Computed values

The (110) facet of Sc5NiAg4 (P4/mmm) (6.9 Å slab) was studied in GGA-PBEsol, where its surface energy per unit area equals 1.28 J/m2.
Within GGA-PBEsol, the (101) facet of V4WIr5 (P4/mmm) (10.8 Å slab) is found to have a computed VBM–CBM gap of 0.00 eV.
The (0001) surface of IrZn2Ge (P63/mmc) (8.2 Å film) was studied in GGA-PBEsol, where its surface energy per unit area equals 1.23 J/m2.
A C_i (q = 0) center in NiAuSn4 (P4/mmm) (simulation box of 24 atoms) was studied in r²SCAN, where its electronic density of states near the Fermi level (within about 0.4 eV) equals 0.421 states/eV per atom.
The (101) facet of Zr2BiO2 (I4/mmm) (7.1 Å slab) was studied in SevenNet-l3i5 (machine-learned potential), where its surface energy per unit area equals 0.84 J/m2.
NaAlF4 (Cmcm) was studied in r²SCAN, where its length of lattice vector a equals 3.615 Å, its unit-cell parameter b equals 14.88 Å, its unit cell dimension c equals 5.238 Å, its ρ equals 2.970 g/cm^3, its average nearest-neighbor distance equals 1.877 Å and its separation of the closest pair of atoms equals 1.777 Å. Experimentally, NaAlF4 (Cmcm) has a = 3.612, b = 14.947, c = 5.262 Å (diffraction, on the paper's own axes).
Within HSE, a V_Nb (q = 0) center (site 2 of 5) in TiNb12Al3 (Pmmm) (simulation box of 32 atoms) is found to have an electronic density of states near the Fermi level (within about 0.4 eV) of 0.790 states/eV per atom.
Within r²SCAN+rVV10, the (100) surface of CaWO4 (I41/amd) (7.4 Å film) is found to have a surface energy per unit area of 0.54 J/m2.
Within SOGGA11, Fe substituting for In in chalcopyrite CuInS2 (I-42d) (1 in 8) (remark: doubtful: the moment doesn't fit the electron count, so bands are partly filled on this k-mesh) is found to have a net spin magnetic moment per cell of 4.858 μ_B and a largest on-site spin moment of 3.381 μ_B.
Within HSE, the (010) facet of Bi2InS4Cl (C2/m) (5.8 Å slab) is found to have an EA of 3.93 eV.
Within r²SCAN+rVV10, the (110) facet of Ir2PtNiAl4 (P4mm) (8.3 Å slab) is found to have a surface energy per unit area of 2.08 J/m2.
MoFe4 (P-1) was studied in GGA-PBEsol, where its aggregate compressional wave velocity VP equals 6.341 km s⁻¹, its speed of sound (shear waves, polycrystal) equals 3.298 km s⁻¹ and its elastic-constant Debye temperature TD equals 482.6 K.
As substituting for Al (6-fold site) in sillimanite (Al2SiO5) (Pnma) (1 in 8) was studied in GGA-PBEsol, where its computed largest eigenvalue gap in the neighborhood of the Fermi level equals 3.360 eV and its computed highest occupied to lowest unoccupied eigenvalue gap equals 3.360 eV. Measurements on undoped Al2SiO5 (Pnma) find a band gap of 9.1 eV (single crystal, XPS valence edge plus core-level electron energy loss onset).
The (110) facet of gadolinium pyrogermanate (Gd2Ge2O7) (C2/m) (16.6 Å slab) was studied in HSEsol (remark: doubtful: it includes the strain energy of another functional's geometry), where its surface energy per unit area equals 0.98 J/m2.
Within r²SCAN, a thin film exposing the (110) face of Hf2Au3Cu (~7 Å thick, outermost Au replaced by Pd) is found to have an electronic density of states near the Fermi level (within about 0.2 eV) of 0.567 states/eV per atom.
Within PBEsol+DMFT, a neutral H interstitial in Mg2Y3CrS8 (R-3m) (28-atom cell) is found to have a maximum dynamically screened moment of a d shell in the paramagnetic state of 3.910 μ_B and an instantaneous d-shell moment (maximum over sites) of 4.022 μ_B.
Sb substituting for Te (site 3 of 5) in a sheet of In2Ga4Te5Se (1 in 15) was studied in GGA-PBEsol (remark: doubtful), where its net spin magnetic moment per cell equals 0.500 μ_B and its largest on-site spin moment equals 0.121 μ_B.
Within optB88-vdW, a V_Cu (q = 0) center (next to 3 Al and 8 Cu) in Ru2Cu7Al3 (P3m1) (simulation box of 36 atoms) is found to have an electronic density of states near the Fermi level (within about 0.4 eV) of 0.491 states/eV per atom.
Within r²SCAN, a neutral Y vacancy in MgLa2YCo (P4/mmm) (30-atom cell) is found to have an electronic density of states near the Fermi level (within about 0.4 eV) of 1.073 states/eV per atom.
Ir3Se2Te4 (C2/m) was studied in r²SCAN, where its length of lattice vector a equals 19.58 Å, its unit-cell parameter b equals 3.942 Å, its unit cell dimension c equals 5.276 Å, its ρ equals 10.16 g/cm^3, its average nearest-neighbor distance equals 2.578 Å and its ∠(a, c) of the conventional cell equals 92.36 deg.
Within HSE06+D3(BJ), SnPt3Se8 (P-3m1) is found to have an electronic density of states near the Fermi level (within about 0.4 eV) of 0.076 states/eV per atom.
Within optB88-vdW, the (11-20) facet of TiVN (P3m1) (8.7 Å slab) (remark: doubtful: it includes the strain energy of another functional's geometry) is found to have a surface energy per unit area of 3.08 J/m2.
Zr4CoNi3 (Pmm2) was studied in SOGGA, where its electronic density of states near the Fermi level (within about 0.4 eV) equals 0.805 states/eV per atom.
Mo4S5Se2Te (P3m1) was studied in vdW-DF3-opt1, where its computed highest occupied to lowest unoccupied eigenvalue gap equals 0.000 eV.